First-principles data

DFT-LDA run on CaBe2Ge2-type Pt2SrAs2 (remark: doubtful) finished: DOS within ~0.2 eV of E_F = 0.617 states/eV per atom
PET-OMAD-S+D3(BJ) (machine-learned potential) run on TaNb3P4 (Cc), Cc order with 38% unlike pairs finished: E_f = -1.14 eV atom⁻¹
r2SCAN meta-GGA run on HfSiC2 (P6_3mc), (10-10) biaxial strain, ε_∥ = +1.5%, ε_⊥ = 0 finished: low-frequency dielectric constant = 17.0
DFT (PBEsol) run on AlGa2BN4 (R3m) finished: length of lattice vector a = 3.022 Å, unit cell dimension c = 29.66 Å, density = 4.953 g/cm^3, mean NN distance = 1.776 Å
DFT (PBEsol) run on TiO2 (P3221) finished: density = 2.245 g/cm^3, mean NN distance = 1.808 Å, length of lattice vector a = 5.712 Å, unit cell dimension c = 6.273 Å, mean bond length between the Ti site and its 4 nearest neighbours = 1.808 Å; vs expt.: TiO2 (phase not stated): density 4170 kg/m³ (rhombic form)
DFT (PBE) run on GaNaTe2 (I4/mcm), in the NaInTe2 lattice (remark: doubtful: the gap is so narrow that the bands may be inverted) finished: m_e* = 0.25 m₀
PET-OMAD-S (machine-learned potential) run on NbO2 (C2/m), +0.75% biaxial strain in the (001) plane finished: E_strain = 8.669 meV atom⁻¹, mean in-plane normal stress in the tension-positive convention = 3.028 GPa
rev-vdW-DF2 run on LiNaC2 (C2/c), (001) biaxial strain, ε = +0.75% finished: calculated minimum direct energy gap = 3.615 eV
r²SCAN+D3(BJ) run on AlBNP (P-6m2), +1% [11-20] uniaxial strain finished: calculated energy band gap = 0.31 eV
DFT (PBE) run on Sn2SSe (R-3m), in the Pb2SSe lattice finished: bulk elastic modulus = 36 GPa
DFT-LDA run on moncheite (platinum ditelluride), under 3 GPa finished: volume per atom = 23.0 Å³/atom; vs expt.: PtTe2 (P-3m1) at ambient pressure: volume 24.43 Å³/atom (diffraction)
PET-OMat-S (machine-learned potential) run on Al3Cu2 (P-3m1), (0001) biaxial strain, ε = +1.6% finished: E_strain = 4.940 meV atom⁻¹, mean in-plane normal stress in the tension-positive convention = 3.158 GPa
DFT-LDA run on SnGeSe2 (Pmn21), on the lattice of SnGeS2 finished: calculated energy band gap = 0.00 eV
AM05 run on Ni2Pd3CoSi3 (I-4m2), under 6 GPa finished: DOS within ~0.2 eV of E_F = 0.642 states/eV per atom
DFT (PBE) run on GaIn2AlO6 (R3) finished: calculated energy band gap = 1.94 eV
MACE-MPA-0 (machine-learned potential) run on Co7Mo3Nb3 (R3m), -2% [0001] uniaxial strain finished: volume per atom = 13.0 Å³/atom
DFT (PBE) run on Mo2Nb2Se5S (Pm) finished: length of lattice vector a = 6.583 Å, lattice constant b = 3.369 Å, unit cell dimension c = 9.119 Å, density = 6.842 g/cm^3, mean NN distance = 2.535 Å, conventional unit cell angle β = 105.1 degrees
PW91 run on Ni3PtFe4 (I4/mmm) finished: magnetization M = 1.59 μB/atom
DFT (PBE) run on YGa2N3 (Immm) finished: density = 6.456 g/cm^3, mean NN distance = 2.146 Å, length of lattice vector a = 3.148 Å, lattice constant b = 4.723 Å, unit cell dimension c = 9.356 Å, mean bond length between the Ga site and its 6 nearest neighbours = 2.226 Å
DFT (PBE) run on Zr2Hf2N3 (R3m) finished: DOS within ~0.2 eV of E_F = 0.645 states/eV per atom
HSEsol run on AlNaSi2O6 (C2/c), in the NaScSi2O6 lattice finished: calculated minimum direct energy gap = 6.149 eV
DFT (PBE) run on AuYSb2 (P4/nmm) finished: DOS within ~0.2 eV of E_F = 0.321 states/eV per atom
LAK run on Zn2MgO3 (P6_3mc) (remark: doubtful: it includes the strain energy of another functional's geometry) finished: E_f = -2.18 eV atom⁻¹
DFT (PBEsol) run on Pb2Pd (I4/mcm), (001) biaxial strain, ε = -0.5% finished: DOS within ~0.2 eV of E_F = 0.485 states/eV per atom, E_strain = 0.468 meV atom⁻¹, mean in-plane normal stress in the tension-positive convention = -0.641 GPa